Simulation summary

Task: estimate the HSE06+D3 result for BrC2NO (P-1, no. 2) (at a pressure of 3 GPa).
Answer: volume 16.0 Å³/atom

Task: estimate the SevenNet-l3i5 (machine-learned potential) result for Cu4La3LuO4 (I4mm, no. 107).
Answer: volume 19.7 Å³/atom

Q: What does PBEsol give for CuO6V2 (P-1, no. 2) (-1% uniaxial deformation along [001])?
A: The volume is 12.6 Å³/atom.

Q: What does HSE06 give for La3NiAl5 (P-62m)?
A: The volume is 22.9 Å³/atom.

Task: estimate the r²SCAN result for Al3CuGaInS8 (R3m, no. 160).
Answer: volume 18.6 Å³/atom

Q: What does PBEsol give for ordered Mg0.25Cd0.75Se (P-43m, no. 215)?
A: The volume is 27.7 Å³/atom.

Q: What does PET-OMat-S (machine-learned potential) give for Cd4MgSeTe4 (Imm2, no. 44)?
A: The volume is 34.4 Å³/atom.

Task: estimate the BEEF-vdW result for Cd3Zn3S5Te (P3m1).
Answer: volume 25.0 Å³/atom

Task: estimate the HSE06 result for ordered W2Al0.5Ga0.5 (Cmmm, no. 65).
Answer: volume 15.4 Å³/atom

Q: What does HSE06 give for HgP2Rb4 (R-3m, no. 166)?
A: The volume is 40.6 Å³/atom.

Task: estimate the vdW-DF2 result for akimotoite (MgO3Si).
Answer: volume 9.3 Å³/atom
When it is measured, the volume is 8.75 Å³/atom (diffraction).

Q: What does BEEF-vdW give for NaAgCdPbO4 (I-4)?
A: The volume is 17.9 Å³/atom.

Q: What does r²SCAN+rVV10 give for Al3Cu2Ni (P4/mmm, no. 123)?
A: The volume is 12.4 Å³/atom.

Task: estimate the PBEsol result for hexagonal InGaO3 (P63/mmc) (+0.8% biaxial strain in the (11-20) plane).
Answer: volume 11.7 Å³/atom
In the lab, unstrained InGaO3 (P63/mmc) shows a volume of 11.42 Å³/atom (diffraction).

Task: estimate the r²SCAN result for V2CuAl (I4/mmm).
Answer: volume 13.0 Å³/atom

Task: estimate the PBEsol result for BaCuPtZn (R3m, no. 160).
Answer: volume 22.3 Å³/atom

Q: What does LDA give for ZnGaAsS (R3m) (+2.25% biaxial strain in the (0001) plane)?
A: The volume is 21.2 Å³/atom.

Task: estimate the r²SCAN result for Ge2SeSnTe2 (Cm, no. 8).
Answer: volume 28.2 Å³/atom

Q: What does r²SCAN give for C2HfTa (R3m, no. 160)?
A: The volume is 12.0 Å³/atom.

Q: What does HSE06 give for AgGa2Y3 (P4/mmm, no. 123)?
A: The volume is 23.3 Å³/atom.

Q: What does r²SCAN give for AlInPSb (R3m, no. 160) (-3.6% (0001) biaxial strain)?
A: The volume is 25.9 Å³/atom.

Q: What does HSE06 give for ordered Mg0.5Cd0.5Te (P-4m2, no. 115)?
A: The volume is 34.5 Å³/atom.

Task: estimate the LDA result for CaF6Hf (Fm-3m, no. 225) (remark: doubtful: the cell's symmetry or starting geometry may have kept it from a lower structure).
Answer: volume 18.2 Å³/atom

Task: estimate the HSE06 result for Pt6CdAg3 (Pm).
Answer: volume 16.0 Å³/atom

Q: What does OFR2 give for AlNbMo4 (P-3m1)?
A: The volume is 15.7 Å³/atom.

Task: estimate the HISS+SOC result for Ca2Cd2GeSi (Imma, no. 74).
Answer: volume 23.6 Å³/atom

Task: estimate the r²SCAN+D3(BJ) result for MgCdSc8Zr2 (I4/mmm).
Answer: volume 23.2 Å³/atom

Q: What does PBEsol give for Y2AgAuTe (P-6m2) (at 6 GPa)?
A: The volume is 23.8 Å³/atom.

Q: What does HSE12 give for CaTe (P63/mmc)?
A: The volume is 32.8 Å³/atom.
In the lab, CaTe (Fm-3m) shows a volume of 31.93 Å³/atom (diffraction).

Task: estimate the PBEsol result for CdSe (P42/mnm, no. 136).
Answer: volume 29.6 Å³/atom
As measured, CdSe (P63mc) has a volume of 28.05 Å³/atom (diffraction).

Q: What does r²SCAN+D3(BJ) give for BiGaO6S (P312, no. 149)?
A: The volume is 11.2 Å³/atom.

Q: What does HSE06 give for AgCo7 (Fm-3m, no. 225)?
A: The volume is 12.8 Å³/atom.